DFT results

Crystal & Space group & observed & Theory & Phonon-limited resistivity at 300 K [μΩ cm] \\
\hline
tetragonal YbCu₂Ge₂ & I4/mmm, #139 & resistivity = 20 μΩ cm (polycrystal, 295 K) & DFT (PBEsol) & 9.8 \\